Computed values

GGA-PBEsol run on Sr2ScSbO6 [C2/m] finished: static dielectric constant = 21.7; vs measured: Sr2ScSbO6 (tetragonal): static permittivity 12.5 (at 1 MHz)
r²SCAN run on Th2Ru2Pb [Cmmm] finished: formation energy = -0.54 eV per atom
r²SCAN run on ThAgAu2 [P6_3/mmc] finished: formation energy = -0.56 eV per atom
r²SCAN run on NaTlCdF6 [Imm2] finished: density = 6.44 g/cm³, energy above competing phases = 3 meV/atom, cohesive energy = 3.45 eV/atom
HSE run on ScInSeBr2 [Pnma] finished: theoretical least direct gap = 2.44 eV
r2SCAN+U, scaled to measurement run on MgB2H2F6 [P-3] finished: energy of Mn²⁺'s emission from r2SCAN+U = 2.21 eV
HSE run on Cu3I2Cl [Cc] finished: theoretical band gap = 2.56 eV
RPBE run on AcRuSn2(001) surface [P2_1/m] finished: adsorption energy of H by RPBE = 0.08 eV, adsorption energy of CO by RPBE = -0.46 eV, adsorption energy of H less that of CO by RPBE = 0.54 eV
r²SCAN run on MgHgSb [Pnma], no spin finished: theoretical band gap = 0.00 eV
r²SCAN run on HfPd3 [Pm-3m] finished: volume = 15.7 Å³ per atom; vs measured: HfPd3 (P63/mmc): volume 15.57 Å³/atom (diffraction)
HSE run on Zn2GeSe4 [I-42m] finished: theoretical band gap = 2.55 eV
GGA-PBE run on ScGa2 [Imma] finished: formation energy = -0.56 eV per atom
r²SCAN run on MgZnSnO4 [Imma] finished: formation energy = -2.13 eV per atom
vdW-DF-cx run on LiTi2S4 [P3m1] finished: barrier to sliding = 1.03 meV/Å²
r²SCAN run on Ba2AgAu [Amm2] finished: density = 6.89 g/cm³, cohesive energy = 3.12 eV/atom, states at Fermi level = 0.726 per eV per atom
Our DFT code (PBEsol) run on Si(001) surface with 1 added Al and 3 added H (configuration 885743) finished: energy from the start = -1.66 eV
VASP (PBEsol) run on GaAs, doped with 10^16.4 cm⁻³ C, grown at 600 °C with anion share 0.38 and 10^−1 bar of hydrogen, annealed at 400 °C finished: log10 of the holes per cm³ = 16.60, log10 of the solubility per cm³ = 11.65, supersaturation = 0.825 eV
r2SCAN+rVV10 run on PdPb [P6_3/mmc] finished: density = 12.04 g/cm³, cohesive energy = 4.05 eV/atom, states at Fermi level = 0.511 per eV per atom
r2SCAN+rVV10 run on RbKZrO3 [C2/m] finished: volume = 16.0 Å³ per atom
r²SCAN run on InHfS2 [R-3m] finished: bulk modulus = 38 GPa, shear modulus = 16 GPa, Young's modulus = 41 GPa
r²SCAN run on CaRu3B2 [P6/mmm] finished: formation energy = -0.29 eV per atom
VASP (PBEsol) run on GaSb:Mg (10% AlSb, [Mg] = 10^18.5 cm⁻³, growth temperature 525 °C, anion share 0.2) finished: log10 of the holes per cm³ = 19.13, log10 of the compensating charge per cm³ = 13.64, supersaturation = -0.235 eV
GGA-PBEsol run on Ti3B2C2 [R-3m] finished: density = 4.85 g/cm³, states at Fermi level = 0.11 per eV per atom
r2SCAN+rVV10 run on YbGeTe2 [Fd-3m] finished: magnetic moment = 0.00 μB per atom
r²SCAN run on Bi2Si3O6(BO3)2 [I2_13] finished: volume = 14.0 Å³ per atom
r²SCAN run on Mg2IrH7 [R-3m] finished: formation energy = -0.38 eV per atom
r²SCAN run on KNa2VO4 [I-42m] finished: electron self-trapping energy = 0.75 eV, depth of the self-trapped electron's level = 1.83 eV
GGA-PBE run on zinc-blende HgSe [F-43m] finished: volume = 30.7 Å³ per atom; vs measured: volume 27.98 Å³/atom (diffraction)
r2SCAN+rVV10 run on CuZn2AlTe4 [Pnma] finished: magnetic moment = 0.00 μB per atom
r2SCAN+rVV10 run on Mo2Ga3B2(010) surface [Cmmm] finished: work function = 4.33 eV
HSE run on Li3TeI [P-3m1] finished: theoretical least direct gap = 2.99 eV
GGA-PBEsol run on DyVO4 [P6_222] (remark: 4f moments left out) finished: magnetic moment = 0.00 μB per atom